Ti3SiC2 (P63/mmc) by SCAN => unit-cell parameter a 3.060 Å, unit-cell parameter c 17.654 Å [lab value: a = 3.065, c = 17.635 Å (diffraction)]
Fe3C-type Pd₃Si by DFT (LDA) => unit-cell parameter a 5.636 Å, b-axis lattice constant 7.483 Å, unit-cell parameter c 5.247 Å [lab value: a = 5.735, b = 7.555, c = 5.26 Å (diffraction, on the paper's own axes)]
magnesium bromide (P-3m1) by BLYP (remark: it relaxed far from the starting structure) => unit-cell parameter a 3.960 Å, unit-cell parameter c 11.044 Å [lab value: a = 3.81, c = 6.26 Å (powder X-ray diffraction)]
tetragonal zircon BVO by rev-vdW-DF2 => unit-cell parameter a 7.336 Å, unit-cell parameter c 6.465 Å [lab value: a = 7.307, c = 6.466 Å]
L21 Mn₂VAl by revPBE+D3 => unit-cell parameter a 5.728 Å [lab value: a = 5.875 Å (L21)]
strontium hexaboride (Pm-3m) by PBE+D3 => unit-cell parameter a 4.166 Å [lab value: a = 4.198 Å]
wolframite-type MgWO4 (P2/c) by MS2 => unit-cell parameter a 4.681 Å, b-axis lattice constant 5.675 Å, unit-cell parameter c 4.916 Å, β 90.60 deg [lab value: a = 4.689, b = 5.675, c = 4.928 Å (wolframite, powder x-ray diffraction, on the paper's own axes)]
YCd₄O(BO₃)₃ (Cm) by BLYP => unit-cell parameter a 8.113 Å, b-axis lattice constant 16.182 Å, unit-cell parameter c 3.558 Å, β 100.62 deg
rock-salt ThC (Fm-3m) by LAK => unit-cell parameter a 5.413 Å [lab value: a = 5.346 Å (fcc)]
thorium sesquisulfide (Pnma) by vdW-DF-cx => unit-cell parameter a 10.819 Å, b-axis lattice constant 3.907 Å, unit-cell parameter c 10.726 Å [lab value: a = 10.99, b = 3.96, c = 10.85 Å (diffraction, on the paper's own axes)]
6H-B phase of Ba₃NiSb₂O₉ by RPBE => unit-cell parameter a 5.931 Å, unit-cell parameter c 14.678 Å [lab value: a = 5.837, c = 14.392 Å (diffraction)]
HfRh (Pm-3m) by r²SCAN0 => unit-cell parameter a 3.266 Å [lab value: a = 3.227 Å (CsCl type, X-ray diffraction)]
ZrTe₃O₈ (Ia-3) by revPBE+D3 => unit-cell parameter a 11.216 Å [lab value: a = 11.308 Å (293 K, diffraction)]
Ag8SiS6 (Pna21) by rVV10 (remark: it relaxed far from the starting structure) => unit-cell parameter a 15.301 Å, b-axis lattice constant 7.529 Å, unit-cell parameter c 10.683 Å [lab value: a = 15.058, b = 7.436, c = 10.541 Å (298 K, powder XRD, on the paper's own axes)]
V2AlC MAX phase (P63/mmc) by r²SCANh => unit-cell parameter a 2.877 Å, unit-cell parameter c 13.060 Å [lab value: a = 2.918 Å (powder, X-ray diffraction)]
NdPO4 (P21/c) by rev-vdW-DF2 => unit-cell parameter a 6.421 Å, b-axis lattice constant 6.986 Å, unit-cell parameter c 8.159 Å, β 126.25 deg [lab value: b = 6.95 Å (diffraction, on the paper's own axes)]